Simulation summary

According to DFT (PBEsol), a (001) slab of orthorhombic CN2Ti3 in Immm (13.5 Å thin film) has an average nearest-neighbor distance of 2.069 Å, a film thickness (nucleus to nucleus) of 11.87 Å and a smallest interatomic separation of 2.005 Å.
According to DFT-LDA, α-PbO2-type O2Sn has an E_f of -1.92 eV atom⁻¹. In experiments on O2Sn (rutile, P42/mnm), the formation enthalpy is -138.8 kcal/mol.
At the r2SCAN meta-GGA level, a neutral Zr vacancy in ZrTiWSi6 in P2 (36-atom cell) shows a DOS within ~0.4 eV of E_F of 0.318 states/eV per atom.
According to DFT (PBE), a (001) slab of monoclinic CoCu3 in C2/c (7.0 Å thin film) has a net magnetic moment μ of 0.39 Bohr magnetons per atom.
According to HSE06@PBE, a (0001) slab of α-quartz O2Si in P3221 (12.7 Å thin film) has an IP of 9.73 eV. Experiment gives O2Si (amorphous) an ionisation energy of 9.4 eV.
At the DFT (PBEsol) level, a (10-10) slab of trigonal Cl6Cs5Rb in P-3m1 (4.2 Å thin film) shows an IP of 4.94 eV.
At the DFT-LDA level, a (100) slab of monoclinic MgO3Si in C2/m (18.5 Å thin film) shows an IP of 8.20 eV.
According to rev-vdW-DF2, alpha-MoO3 has a lattice parameter a of 14.14 Å, a length of lattice vector b of 3.703 Å, a lattice parameter c of 3.902 Å, a crystallographic density D_x of 4.680 g cm⁻³, an average nearest-neighbor distance of 1.770 Å and an average layer-to-layer distance of 7.068 Å. As measured, MoO3 (Pnma) has a = 13.86, b = 3.697, c = 3.962 Å (diffraction, on the paper's own axes) and a density of 4.696 g/cm³ (299 K).